Computed values

Lu<sub>5</sub>Ni<sub>2</sub>Sn (I4/mcm, #140) by r²SCAN => V/N 22.6 A^3/atom
Sr<sub>2</sub>Pt<sub>2</sub>H (P-6m2, #187) by r²SCAN => V/N 24.0 A^3/atom
tetragonal ErNi2P2 (I4/mmm) by r²SCAN => V/N 13.7 A^3/atom
OsPtSi (Pnma, #62) by r²SCAN => V/N 15.1 A^3/atom
LaPtSi3 (I4mm) by r²SCAN => V/N 18.4 A^3/atom
disodium tungstate (Fd-3m, #227) by GGA-PBEsol => V/N 13.5 A^3/atom [experimental value: volume 13.59 Å³/atom (298 K, diffraction)]
germanium monosulfide (P4/nmm, #129) by r2SCAN+D4 => V/N 21.6 A^3/atom [experimental value: GeS (Pnma): volume 20.48 Å³/atom (diffraction)]
perovskite ThTaN<sub>3</sub> by r²SCAN => V/N 13.2 A^3/atom
Pd<sub>2</sub>Pb<sub>2</sub>Ge (Cmc2<sub>1</sub>, #36) by r²SCAN => V/N 21.6 A^3/atom
scheelite-type calcium selenate by r²SCAN => V/N 12.4 A^3/atom
GdNpO4 (P4/mmm) by r²SCAN => V/N 12.8 A^3/atom
La<sub>2</sub>O<sub>2</sub>ICl (P4mm, #99) by r²SCAN => V/N 23.3 A^3/atom
CrZr<sub>6</sub>I<sub>12</sub> (R-3, #148) by r2SCAN+rVV10 => V/N 34.0 A^3/atom
EuMg<sub>2</sub>Sb<sub>2</sub> (P-3m1, #164) by r2SCAN+rVV10 => V/N 29.1 A^3/atom [experimental value: volume 29.49 Å³/atom (diffraction)]
Ra<sub>2</sub>BaZrO<sub>5</sub> (P4/mmm, #123) by r²SCAN => V/N 18.9 A^3/atom
Ac<sub>3</sub>Au<sub>2</sub>Si<sub>2</sub> (C2/m, #12) by r²SCAN => V/N 28.2 A^3/atom
rock-salt PbSe (Fm-3m) by r2SCAN+rVV10 => V/N 28.9 A^3/atom [experimental value: volume 28.45 Å³/atom (120 K, diffraction)]
BaLaAl<sub>4</sub> (P-3m1, #164) by r²SCAN => V/N 24.2 A^3/atom
calcium hafnate (Cmcm, #63) by r²SCAN => V/N 12.4 A^3/atom
chalcopyrite cadmium silicon phosphide by r2SCAN+rVV10 => V/N 21.1 A^3/atom
PtHg<sub>2</sub> (P4/mmm, #123) by GGA-PBE => V/N 23.1 A^3/atom [experimental value: volume 21.33 Å³/atom (diffraction)]
ScMg<sub>3</sub> (P-3m1, #164) by r²SCAN => V/N 23.4 A^3/atom
HfV2 (I41/amd), no spin by r²SCAN => V/N 16.2 A^3/atom [experimental value: HfV2 (Fd-3m): volume 16.54 Å³/atom (diffraction)]
La<sub>2</sub>SeBr<sub>2</sub> (R-3m, #166) by r2SCAN+rVV10 => V/N 31.7 A^3/atom